Calculated properties

1. tantalum niobium phosphide TaNbP2 in Pmm2, -0.5% (010) biaxial strain: r2SCAN density of states within about 0.2 eV of the Fermi energy 0.095 states/eV per atom, strain energy per atom 0.928 meV per atom, ⟨σ∥⟩ (tension positive) -1.739 GPa
2. NaLiTaNbO6 in R3, -1.6% biaxial strain in the (0001) plane: PET-OMAD-S+D3(BJ) (machine-learned potential) cell volume per atom 10.8 Å³ per atom
3. Zr5AlSiC3 in R3m: r2SCAN density of states within about 0.2 eV of the Fermi energy 0.319 states/eV per atom
4. In2BNAs2 in P3m1, at 4.5 GPa: LDA density of states within about 0.2 eV of the Fermi energy 0.380 states/eV per atom
5. zinc-blende BP in F-43m: LDA cell volume per atom 11.3 Å³ per atom; vs observed: volume 11.68 Å³/atom (diffraction)
6. indium aluminum nitride In5Al3N8 in P1: PET-OMat-S (machine-learned potential) E − E(C2/m order, 50% unlike pairs) -309.7 meV per atom
7. calcium sulfide in P63/mmc: PBE static dielectric constant ε0 8.0; vs observed: CaS (Fm-3m): static permittivity 9.3
8. GaAlO3 in Cm, -1.5% uniaxial strain along [001]: PBEsol cell length a 12.16 angstrom, lattice constant b 2.982 angstrom, lattice parameter c 5.636 angstrom, density 4.831 g/cm3, avg. NN distance rNN 1.822 angstrom, shortest Ga–neighbor distance in the first coordination shell 1.819 angstrom
9. In3PAs2 in Imm2: r2SCAN (remark: without LO-TO splitting) top zone-centre optical mode 310 cm-1
10. intermetallic MnCo3 in R-3m, (0001) in-plane biaxial strain of -1.5%, no out-of-plane cell relaxation: PBEsol density of states within about 0.2 eV of the Fermi energy 1.349 states/eV per atom, ⟨vF⟩ 2.551 10⁵ m/s, spin polarization near the Fermi level -35.18 %, maximum spin magnetic moment on a single atom 2.513 μ_B, strain energy per atom 9.329 meV per atom, ⟨σ∥⟩ (tension positive) -8.444 GPa; vs observed: unstrained Co0.75Mn0.25 (alloy, Fm-3m): ordered moment 0.6 μB (for Co, average moment)
11. Ni3SnTeO8 in Fdd2: r2SCAN maximum spin magnetic moment on a single atom 1.670 μ_B
12. Ca2BiTaO6 in I4/m: MACE-MPA-0 (machine-learned potential) cell volume per atom 14.6 Å³ per atom